Simulation summary

compound	space group	case	functional	remark	result	experiment
hexagonal VMo2TaS8	P-6m2	neutral sulfur-site vacancy (v_S) (site 1 of 4), simulation box of 36 atoms	rVV10	-	mean outward shift of the defect site's first shell of neighbours 0.034 Å; largest shift of a host atom 0.048 Å	-
hexagonal zinc telluride	P6_422	lead replacing zinc (PbZn), 1-in-12 replacement	MACE-MPA-0+D3(BJ) (machine-learned potential)	-	substitution energy 0.5 eV	-
orthorhombic hafnium pentatelluride	Cmcm	sodium replacing hafnium (NaHf), 1-in-6 replacement	r²SCAN	doubtful: it includes the strain energy of another functional's geometry	substitution energy 2.5 eV	-
orthorhombic La4Cu4AsP3	Imm2	-	r²SCAN	-	density 6.647 g/cm³; mean distance to the nearest neighbour 2.597 Å; lattice constant a 4.052 Å; lattice constant b 17.16 Å; lattice constant c 7.026 Å; mean distance from P to its 3 nearest neighbours 2.324 Å	-
rhombohedral TiSnPtS6	R3	-	LDA	-	hole mass (harmonic mean over directions) 1.000 m_e	-
Ba2Au4AgGa3	P-4m2	Al substituting for Ga (4-fold site), 1 in 12	r²SCAN	-	density of states within about 0.4 eV of the Fermi level 0.477 states/eV per atom	-
NbIr8	I4/mmm	neutral Ir vacancy (next to 10 Ir and 2 Nb), 27-atom cell	MS0	-	density of states within about 0.4 eV of the Fermi level 0.947 states/eV per atom	-
trigonal Ba2CdZnO2S2	P3m1	(11-20)-oriented surface, film thickness 8.2 Å	PBEsol+D3(BJ)	-	ionization potential 4.1 eV	-
fluorite-type mercuric fluoride	-	(110)-oriented surface, film thickness 9.8 Å	r²SCAN	-	ionization potential 7.6 eV	-
CsYbS2	P63/mmc	-	r²SCAN	-	lattice constant a 4.058 Å; lattice constant c 15.99 Å	a = 4.022 Å
tetragonal ZrSnSiGeO8	I-4m2	-	HSE06	-	formation energy -2.5 eV/atom	-
trigonal CdHgSSe	P3m1	-	LDA	-	elastic constant C44 9.91 GPa; Poisson's ratio (Hill average) 0.413; longitudinal speed of sound in a polycrystal 3.415 km/s; transverse speed of sound in a polycrystal 1.314 km/s; elastic Debye temperature 149.5 K	-
trigonal CsKZn2As2	P-3m1	-	HSE12	-	calculated smallest direct gap 1.318 eV; hole mass (harmonic mean over directions) 0.170 m_e	-
trigonal Ti3AgS6	P-31c	bromine replacing sulfur (BrS), 1-in-24 replacement	r2SCAN+SOC	doubtful: it includes the strain energy of another functional's geometry	substitution energy 0.1 eV	-
tetragonal Ca4ZnO5	I4	(110)-oriented surface, film thickness 10.4 Å	rigid-ion Morse (force field)	-	surface energy 1.3 J/m2	-
monoclinic Zn6S3Se2Te	Cm	-	LDA	-	calculated widest gap near the Fermi level 0.965 eV; calculated gap between filled and empty levels 0.965 eV	-